{"compound": "Zn4SSe2Te", "space_group": "P3m1", "method": "PBE+D3(BJ)", "formation enthalpy [eV per atom]": -0.60}
{"compound": "CuSbTe2", "space_group": "P3m1", "method": "PBEsol", "cell length a [Å]": 4.253, "lattice constant c [Å]": 7.768, "calculated density [g cm⁻³]": 6.012, "mean nearest-neighbour (NN) spacing [Å]": 2.640}
{"compound": "Li3LaPSb", "space_group": "P3m1, #156", "method": "PBE", "calculated density [g cm⁻³]": 4.226, "mean nearest-neighbour (NN) spacing [Å]": 2.718, "cell length a [Å]": 4.441, "lattice constant c [Å]": 7.188, "mean distance between the antimony site and the 10 closest atoms [Å]": 2.986}
{"compound": "YInTaNbO8", "space_group": "P2", "method": "mBJ", "conduction-band effective mass [mₑ]": 2.28}
{"compound": "LaNbO4", "space_group": "P-4m2", "method": "r²SCAN+rVV10", "theoretical direct gap Eg,dir [eV]": 2.408, "expt.": "LaNbO4 (monoclinic fergusonite, C2/c): band gap = 4.35 eV (powder, UV-vis diffuse reflectance)"}
{"compound": "Sb2Se3", "system": "atomically thin sheet", "method": "PBE+D3(BJ)", "minimum optical phonon frequency ω_min at the Γ point (imaginary modes negative) [1/cm]": 51.65}
{"compound": "Ni3TeO6", "space_group": "R3", "method": "HSEsol", "largest single-site spin moment (m_max) [μ_B]": 1.689, "expt.": "ordered moment = 2.03 μB (for Ni, neutron powder diffraction)"}
{"compound": "Ca2ZnN2", "space_group": "I4/mmm, #139", "method": "HSE06@PBE", "theoretical direct gap Eg,dir [eV]": 2.026, "expt.": "smallest direct gap = 1.9 eV (crystalline Ca2ZnN2, powder)"}
{"compound": "Fe2CoPd", "space_group": "P4/mmm, #123", "system": "(001) in-plane biaxial strain of -0.5%", "method": "CHGNet 0.3.0 (machine-learned potential)", "ΔE vs. the undeformed cell [meV/atom]": 0.109, "average in-plane stress (tensile positive) [GPa]": -0.276}
{"compound": "GaAl3As4", "space_group": "Amm2", "system": "-2.4% biaxial strain in the (100) plane", "method": "GW (G0W0 from PBE)", "theoretical energy band gap [eV]": 1.66, "expt.": "unstrained Ga0.25Al0.75As (alloy, F-43m): band gap = 2.0 eV (300 K, indirect, Schottky barrier photoresponse)"}
{"compound": "HfZr2Ti3N6", "space_group": "C2/m, #12", "method": "r2SCAN", "electronic density of states near the Fermi level (within about 0.4 eV) [states/eV per atom]": 0.421}
{"compound": "Ni", "method": "r2SCAN", "electronic density of states near the Fermi level (within about 0.2 eV) [states/eV per atom]": 1.276, "mean carrier speed at the Fermi energy [10⁵ m/s]": 3.451, "degree of spin polarisation around EF [%]": -77.49, "largest single-site spin moment (m_max) [μ_B]": 0.716, "expt.": "ordered moment = 0.6 μB (for Ni, reduced to saturation at 0 K)"}